When SiGeO4 (Cmmm) (+1.5% uniaxial strain along [001]) is calculated with LDA, the theoretical minimum direct energy gap is 2.470 eV.

We ran LDA on ordered Zr0.25Ti1.75N (Cm) ((001) biaxial strain, ε = -1%) and found that its electronic density of states near the Fermi level (within about 0.4 eV) is 0.523 states/eV per atom.

When AlGaN4Sc2 (P4/mmm) is calculated with PBEsol, the unit-cell parameter a is 3.060 Å, the c is 8.717 Å, the calculated density is 4.935 g/cm^3 and the average nearest-neighbour interatomic distance is 2.137 Å.

When a 2D sheet of BiSbTe3 is calculated with HSE06@PBE, the theoretical minimum direct energy gap is 1.450 eV.

When 2H-zinc sulfide (initial structure: wurtzite) is calculated with PBE, the V/N is 20.6 Å³ per atom. Experimentally, ZnS (P63mc) has a volume of 19.81 Å³/atom (diffraction).

When α-nickel(II) sulfide (P6_3/mmc) is calculated with PBE, the V/N is 13.4 Å³ per atom. Experimentally, it has a volume of 13.71 Å³/atom (300 K, diffraction).

When BrCdCsI2 (C2) is calculated with HSE06 (remark: doubtful: it includes the strain energy of another functional's geometry), the E − E(Pmmm ordering) is 8.511 meV atom⁻¹.

We ran PBE on FeGa2LaPt (I-4m2) and found that its ΔHf is -0.58 eV atom⁻¹.

When ordered Hg0.5Zn0.5Se (P6_3mc) (P3m1-type order, 50% pairs of dissimilar atoms) is calculated with r2SCAN, the calculated density is 6.759 g/cm^3 and the average nearest-neighbour interatomic distance is 2.513 Å.

When manganese selenide (R-3m) ((0001) biaxial strain, ε = +1%) is calculated with PBEsol+U (remark: doubtful: it includes the strain energy of another functional's geometry), the ΔE vs. the undeformed cell is -0.798 meV atom⁻¹.

When CNbTa (P3m1) ((0001) biaxial strain, ε = -1.5%) is calculated with PBEsol, the unit-cell parameter a is 3.056 Å, the c is 4.979 Å, the calculated density is 11.79 g/cm^3, the average nearest-neighbour interatomic distance is 2.165 Å, the smallest first-neighbour distance of tantalum is 2.163 Å and the first-shell Ta bond distance (max.) is 2.163 Å.

When Ga3SeS2 (C2/m) (+1.6% biaxial strain in the (010) plane) is calculated with PBE+D3(BJ), the theoretical minimum direct energy gap is 1.190 eV.

When indium (Pm-3m) is calculated with WC, the electronic density of states near the Fermi level (within about 0.2 eV) is 0.535 states/eV per atom and the Fermi velocity averaged over the Fermi surface is 13.43 10⁵ m/s.

We ran PET-MAD-S 1.6 (machine-learned potential) on CoNi3Ge2Si2 (Pm) (+3% biaxial strain in the (001) plane) and found that its V/N is 12.8 Å³ per atom.

When SSeSn2Te2 (Cm) (using the Mo2SSeTe2 cell parameters) is calculated with LDA, the electronic density of states near the Fermi level (within about 0.4 eV) is 0.509 states/eV per atom.

When a 2D sheet of ordered WS1.5Se0.5 is calculated with r2SCAN, the theoretical Eg is 1.98 eV.

We ran PBEsol on Cd2Pb3Se5 (C2/m) ((001) biaxial strain, ε = -1%) and found that its V/N is 25.5 Å³ per atom.

When RuNiGaAl (P4mm) is calculated with r2SCAN, the electronic density of states near the Fermi level (within about 0.2 eV) is 0.324 states/eV per atom and the Fermi velocity averaged over the Fermi surface is 5.581 10⁵ m/s.

We ran PBE on CuGe3Te4 (Cmmm) (at 4 GPa) and found that its first-shell Cu bond distance (max.) is 2.796 Å and its (V − V0)/V0 is -6.274 %.

When AgCdSb (F-43m) is calculated with PBEsol, the theoretical Eg is 0.00 eV.

When CaPb2TeO6 (Fm-3m) is calculated with SevenNet-l3i5 (machine-learned potential) (remark: without LO-TO splitting), the highest Γ-point phonon frequency is 738 1/cm.

When AgNi (R-3m) ((11-20) plane strained biaxially by +3%, remaining dimensions unchanged) is calculated with PBEsol, the total DOS at the Fermi energy is 1.099 states/eV per atom and the Fermi velocity averaged over the Fermi surface is 3.164 10⁵ m/s.

We ran GFN1-xTB (tight binding) on ordered Sn0.1Si0.4Ge0.5 (I-4m2) ((001) biaxial strain, ε = -1.2%) and found that its wavenumber of the lowest-lying optical phonon at the Brillouin zone centre (negative if imaginary) is 36.14 1/cm.

We ran PBE on hcp nickel (collinear AFM, moments changing sign from one (11-20) plane to the next) and found that its theoretical Eg is 0.00 eV. Measurements on Ni (Fm-3m) find a band gap of 0 eV (a metal, no gap).